DFT results

PBE+U predicts that orthorhombic V₂Bi₂BaO₉ (Cmc2₁) has a largest spin moment on one atom of 0.000 μB.
LDA predicts that rhombohedral CrGeTe₃ (R3̄) (on the lattice of CrSiTe3) has a largest spin moment on one atom of 2.796 μB. Experiment gives unstrained CrGeTe3 (layered van der Waals crystal, ferromagnetic, R-3) an ordered moment of 3 μB (single crystal, for Cr, 10 K, magnetization).
r²SCAN predicts that tetragonal Mn₂KRb₂F₇ (I4/mmm) has a largest spin moment on one atom of 4.590 μB.
PBE+U gives monoclinic Cd₂Eu₂As₃ (C2/m) a largest spin moment on one atom of 6.740 μB.
PBE+U gives orthorhombic CrAgScO₄ (Imma) a largest spin moment on one atom of 2.770 μB.
GGA-PBEsol predicts that tetragonal ZnCoBa₂S₄ (P4/mmm) (remark: doubtful) has a largest spin moment on one atom of 1.288 μB.
PBE+U gives hexagonal MoCr₂Ba₃O₉ (P6₃/mmc) a largest spin moment on one atom of 2.860 μB.
GGA-PBEsol predicts that MnP-type FeAs (Pnma) (+3% biaxial strain in the (001) plane, other dimensions held) has a largest spin moment on one atom of 1.172 μB and a mean in-plane stress, positive in tension of 9.905 GPa. As measured, unstrained FeAs (orthorhombic MnP-type, Pnma) has an ordered moment of 0.5 μB (powder, for Fe, 12 K, neutron diffraction).